Computed values

| formula | symmetry | system | theory | remark | result | experiment |
|---|---|---|---|---|---|---|
| Ag2PbSnCl6 | R3 | - | DFT (r2SCAN) | - | one-third of the trace of the high-frequency dielectric tensor 4.021; long-wavelength index of refraction (isotropic average) 2.005; double refraction (n_e − n_o) -0.055 | - |
| Y4GaN5 | Immm, No. 71 | - | hybrid DFT (HSE06) | - | computed direct band gap 1.960 eV | - |
| Ta2Mo | P4/mmm | - | mBEEF | - | average volume per atom 16.5 Å3/atom | - |
| SbAlSe3 | R3m | - | optB86b-vdW | - | Hill-averaged shear modulus G_H 18.57 GPa; E_VRH 47.81 GPa; elastic stiffness coefficient c11 88.38 GPa; elastic stiffness coefficient c12 37.88 GPa; elastic stiffness coefficient c13 18.50 GPa | - |
| ordered Sc0.25Al0.75N | Amm2, No. 38 | +2% biaxial strain in the (010) plane | QSGW | - | computed bandgap energy 4.94 eV | - |
| Cs3Br2Cl | Cmcm | - | SevenNet-l3i5 (machine-learned potential) | - | average volume per atom 48.3 Å3/atom | - |
| MgB2S4 | I4/m | - | DFT-PBEsol | - | static dielectric constant ε_0 14.3 | - |
| rock salt GaP | - | - | SG4 | - | mean density of states in a window of roughly ±0.2 eV centred on E_F 0.523 states/eV per atom; ⟨v_F⟩ 8.378 10⁵ m/s | - |
| Cs2H4AsP | Imm2, No. 44 | - | DFT (LDA) | - | m_h* (harmonic average over directions) 0.569 m0; Hill-averaged shear modulus G_H 11.79 GPa; E_VRH 29.16 GPa; highest zone-center phonon frequency of the computed cell 2263 1/cm; excess enthalpy over a mechanical mixture of Amm2 CsH2As and Amm2 CsH2P 1.136 meV/atom; Poisson's ratio (Hill) 0.237 | - |
| MgGeN2 | R3m, No. 160 | - | DFT-PBEsol | - | incompressibility 138 GPa | - |
| Pd2Ni | I4/mmm | +3% uniaxial strain along [001] | DFT-PBEsol | - | mean density of states in a window of roughly ±0.2 eV centred on E_F 1.566 states/eV per atom; ⟨v_F⟩ 2.872 10⁵ m/s; spin polarisation of the electronic states near the Fermi level -70.26 %; maximum local spin moment 0.860 Bohr magnetons; energy relative to the unstrained structure 4.191 meV/atom; axial stress under uniaxial loading (tensile positive) 3.438 GPa | - |
| PbHg3Te4 | P-43m, No. 215 | - | DFT (r2SCAN) | - | ρ 7.088 g/cm3; mean nearest-neighbour distance 2.902 Å; lattice parameter along the a axis 6.761 Å; mean Pb-site bond distance (CN = 4) 3.106 Å | - |
| ordered Sn0.25Si0.75O2 | Cmmm, No. 65 | - | DFT (LDA) | - | average volume per atom 8.6 Å3/atom | - |
| wurtzite GaN | - | -1.2% uniaxial strain along [11-20] | DFT-PBEsol | - | average volume per atom 11.3 Å3/atom | unstrained GaN (P63mc): volume 11.52 Å³/atom (diffraction) |
| Zr2TiHfN4 | P3m1, No. 156 | - | PET-OMat-S (machine-learned potential) | - | E_f -1.71 eV per atom | - |
| ikunolite (Bi4S3) | - | - | DFT-PBEsol | - | mean density of states in a window of roughly ±0.2 eV centred on E_F 0.176 states/eV per atom; Hill-averaged shear modulus G_H 18.34 GPa; E_VRH 48.12 GPa; elastic stiffness coefficient c11 80.87 GPa; elastic stiffness coefficient c12 39.89 GPa; elastic stiffness coefficient c13 31.38 GPa | - |
| Sr2LaNbO6 | C2/m, No. 12 | - | hybrid DFT (HSE06) | - | average volume per atom 15.1 Å3/atom | - |
| SnPb3SeTe3 | R3m | - | r2SCAN0 | - | computed direct band gap 1.495 eV | - |
| alpha-nitrogen (N) | - | at 3 GPa | vdW-DF3-opt1 | doubtful: the result may have an error that comes from the set-up or the analysis | lowest Γ-point phonon frequency excluding acoustic modes (imaginary reported as negative) 30.62 1/cm | - |
| SrPbTi2SnO8 | Cm | - | hybrid DFT (HSE06) | - | average volume per atom 14.1 Å3/atom | - |
| Nb2Mn | I4/mcm, No. 140 | - | MS0 | - | average volume per atom 15.9 Å3/atom | - |
| GaAl3As2Bi2 | P3m1, No. 156 | - | DFT (LDA) | - | lowest Γ-point phonon frequency excluding acoustic modes (imaginary reported as negative) 31.51 1/cm | - |
| ScSbO4 | P2/c, No. 13 | - | hybrid DFT (HSE06) | - | computed bandgap energy 4.76 eV | - |
| Al3BN2P2 | P-4m2, No. 115 | +2.4% biaxial strain in the (001) plane, other dimensions held | HISS | - | lowest Γ-point phonon frequency excluding acoustic modes (imaginary reported as negative) 196.4 1/cm | - |